Simulation summary

Ta5 Zr2 [I4/mmm]
functional: PET-OMAD-S (machine-learned potential)
average volume per atom: 19 A^3/atom

C15 TiCo2 [Fd-3m]
functional: EAM (force field)
average volume per atom: 13 A^3/atom
lab value: volume 12.55 Å³/atom (diffraction)

CrRh2Pb [I4/mmm]
functional: PET-OMat-S (machine-learned potential)
average volume per atom: 16 A^3/atom

As1 Bi2 S6 Sb1 Se2 [P1]
functional: hybrid DFT (HSE06)
average volume per atom: 31 A^3/atom

Ge1 Hg1 Se4 Sr1 [Ama2], external pressure of 3 GPa
functional: DFT (PBEsol)
average volume per atom: 25 A^3/atom
lab value: Ge1 Hg1 Se4 Sr1 (Ama2) at ambient pressure: volume 27.61 Å³/atom (293 K, diffraction)

indium digermanate (In₂Ge₂O₇) [Fd3̄m], biaxially strained by -0.75% in the (111) plane
functional: DFT (r2SCAN)
average volume per atom: 10 A^3/atom
lab value: unstrained In2Ge2O7 (C2/m): volume 12.54 Å³/atom (diffraction)

Nb1 W7 [P4/mmm]
functional: GFN1-xTB (tight binding)
average volume per atom: 17 A^3/atom

TaWIrNi5 [Amm2]
functional: PET-OMat-S (machine-learned potential)
average volume per atom: 13 A^3/atom

Br4 H2 Lu1 Sc1 [P6̄2m]
functional: rev-vdW-DF2
average volume per atom: 20 A^3/atom

Cu1 Mn1 Sc2 Si4 [Amm2], biaxially strained by +1.2% in the (001) plane
functional: CHGNet 0.3.0 (machine-learned potential)
average volume per atom: 15 A^3/atom

Pb1 Y2 Zn2 [P4/mbm]
functional: PET-OMAD-S (machine-learned potential)
average volume per atom: 23 A^3/atom

C1 Hf1 N3 Zr3 [P4/mmm]
functional: DFT (r2SCAN)
average volume per atom: 12 A^3/atom